{"compound": "In2GaP2Sb", "space_group": "Cm", "method": "PET-OMat-S (machine-learned potential)", "θD from elastic constants [K]": 265.5}
{"compound": "Sr₂CrNbO₆", "space_group": "C2/m", "system": "+1% [010] uniaxial strain", "method": "PET-OMat-S+D3(BJ) (machine-learned potential)", "remark": "not the ground state", "lowest optical-branch frequency at the BZ center (negative for an imaginary mode) [cm-1]": 48.33}
{"compound": "TiCrNiAl", "space_group": "F4̄3m", "system": "-2.4% [001] uniaxial strain", "method": "AM05+SOC", "net spin moment [Bohr magnetons per atom]": 0.41}
{"compound": "m-hafnium oxide", "system": "-3.6% [100] uniaxial strain", "method": "HSE06", "calculated Eg [eV]": 5.72, "lab value": "unstrained HfO2 (P21/c): band gap = 5.9 eV"}
{"compound": "Na₂Be₂PAs", "space_group": "P6̄m2", "method": "N12", "remark": "doubtful", "hole effective mass (harmonic mean over directions) [m₀]": 0.349}
{"compound": "Hf2RuZn", "space_group": "Fm-3m", "method": "HSE06", "average DOS within approximately ±0.2 eV of the Fermi level [states/eV per atom]": 0.316, "mean Fermi speed [10⁵ m/s]": 4.077, "arithmetic mean of the Voigt and Reuss shear moduli [GPa]": 66.12, "Young's modulus (Voigt–Reuss–Hill average) [GPa]": 174.5, "single-crystal elastic constant C11 [GPa]": 232.4, "single-crystal elastic constant C12 [GPa]": 125.8}
{"compound": "Cu₃Ag", "space_group": "I4/mmm", "method": "HSE06", "cell volume per atom [Å³ per atom]": 13.5}
{"compound": "Ta₃NbW₂Ag₂", "space_group": "Pmm2", "method": "PBEsol", "θD from elastic constants [K]": 270.9}
{"compound": "ScZr₃", "space_group": "Pmm2", "method": "rev-vdW-DF2", "remark": "doubtful: the average over energy may be far from the value at the Fermi level itself, and can even change the other way", "average DOS within approximately ±0.2 eV of the Fermi level [states/eV per atom]": 0.940, "mean Fermi speed [10⁵ m/s]": 2.520}
{"compound": "scheelite strontium tungstate", "system": "+0.8% [110] uniaxial strain", "method": "HSE06", "calculated smallest valence-to-conduction band gap at the same k-point [eV]": 6.053}
{"compound": "HfSSe", "space_group": "P3m1", "system": "at 8 GPa", "method": "GW (G0W0 from r2SCAN)", "calculated Eg [eV]": 0.72}
{"compound": "Mg₅Se₂Te₃", "space_group": "I4̄m2", "method": "MACE-MPA-0 (machine-learned potential)", "lowest optical-branch frequency at the BZ center (negative for an imaginary mode) [cm-1]": 40.22}
{"compound": "K2H2S", "space_group": "C2/c", "method": "PBEsol+SOC", "cell volume per atom [Å³ per atom]": 19.9}
{"compound": "HfZr₃Se₆Te₂", "space_group": "P3m1", "system": "(0001)-plane biaxial strain: -1.5%", "method": "r2SCAN+D3(BJ)", "unit cell dimension a [Å]": 3.766, "lattice parameter c [Å]": 25.56, "density [g/cm^3]": 6.249, "mean nearest-neighbor separation [Å]": 2.706, "minimum distance from Te to its nearest neighbors [Å]": 2.868, "longest Te bond length in the first coordination shell [Å]": 2.893}
{"compound": "Ca2PdZn2", "space_group": "C2/m", "method": "HISS", "average DOS within approximately ±0.4 eV of the Fermi level [states/eV per atom]": 0.375}
{"compound": "BeCu₂SnSeS₃", "space_group": "P1", "system": "external pressure of 20 GPa", "method": "rev-vdW-DF2", "calculated Eg [eV]": 0.73}
{"compound": "HfIrGe", "space_group": "P-6m2", "method": "optB88-vdW", "average DOS within approximately ±0.2 eV of the Fermi level [states/eV per atom]": 0.666, "mean Fermi speed [10⁵ m/s]": 4.206}
{"compound": "Sc₆Al₂CN", "space_group": "Fm3̄m", "method": "PET-OMAD-S (machine-learned potential)", "enthalpy of formation [eV per atom]": -0.91}
{"compound": "CaLaZnSbO6", "space_group": "Cm", "method": "r2SCAN", "θD from elastic constants [K]": 428.4}
{"compound": "HgAlSbTe", "space_group": "R3m", "method": "TASK", "average electron effective mass [m₀]": 0.08}
{"compound": "Sr₂CdO₃", "space_group": "P3̄m1", "method": "r2SCAN", "remark": "without LO-TO splitting", "maximum zone-center phonon frequency (no LO-TO splitting) [cm-1]": 450}
{"compound": "Tl₂HSeBr", "space_group": "P2₁/m", "method": "M05-2X", "calculated Eg [eV]": 4.49}
{"compound": "YAl₃Si₂O₁₀", "space_group": "Pnn2", "method": "PBEsol", "cell volume per atom [Å³ per atom]": 12.1}
{"compound": "ScPt₂Zn₃", "space_group": "P6/mmm", "method": "HISS", "lowest optical-branch frequency at the BZ center (negative for an imaginary mode) [cm-1]": 49.58}